Zn3Sb2 (Pn-3m) was studied in PBE+rVV10L (remark: doubtful), where its N(E) within ~0.2 eV of EF equals 0.258 states/eV per atom.

Within PBE, rhombohedral HgZnSeTe (R3m) (remark: doubtful) is found to have an isotropic shear modulus μ (Hill approximation) of 13.84 GPa, a Hill Young's modulus EH of 37.30 GPa, a C11 of 57.74 GPa, a C12 of 31.82 GPa, a C13 of 28.39 GPa and a C33 of 76.71 GPa.

fluorite-type cobalt disilicide (Fm-3m) (external pressure of 4.5 GPa) was studied in LAK, where its N(E) within ~0.2 eV of EF equals 0.318 states/eV per atom and its Fermi-surface average of vF equals 7.892 10⁵ m/s.

Within MACE-MPA-0 (machine-learned potential), orthorhombic Co2PtPd3Ni6 (Pmm2) is found to have a volume per atom of 12.6 Å³/atom.

trigonal LaSn2Ge2 (P-3m1) was studied in PBE, where its volume per atom equals 27.8 Å³/atom.

As measured, Si0.5Ge0.5 (diamond-type random alloy, Fd-3m) has a highest zone-centre phonon of 490 cm⁻¹ (film, 300 K, Raman scattering). wurtzite Si0.5Ge0.5 (P63mc) (+1.2% axial strain in the [11-20] direction) was studied in PET-OMAD-S (machine-learned potential) (remark: without LO-TO splitting), where its highest-frequency Γ mode without LO–TO splitting equals 398 cm-1.

Within PET-OMAD-S (machine-learned potential), GeSi3 (R3m) (at 3 GPa) is found to have a volume per atom of 19.9 Å³/atom.

CaAl2Pb2 (P-3m1) was studied in LDA, where its N(E) within ~0.2 eV of EF equals 0.203 states/eV per atom.

Within PBE, In6P5As (P3m1) is found to have a calculated VBM–CBM gap of 0.18 eV.

trigonal HfSi4C5 (P3m1) was studied in PET-MAD-S 1.6 (machine-learned potential), where its volume per atom equals 11.4 Å³/atom.

Hf2N2O (C2/m) was studied in PBEsol, where its ΔHf equals -2.34 eV atom⁻¹.

Measurements on PbS (Fm-3m) find a volume of 25.98 Å³/atom (200 K, diffraction). galena (lead sulfide) (Fm-3m) was studied in PBEsol, where its volume per atom equals 25.6 Å³/atom.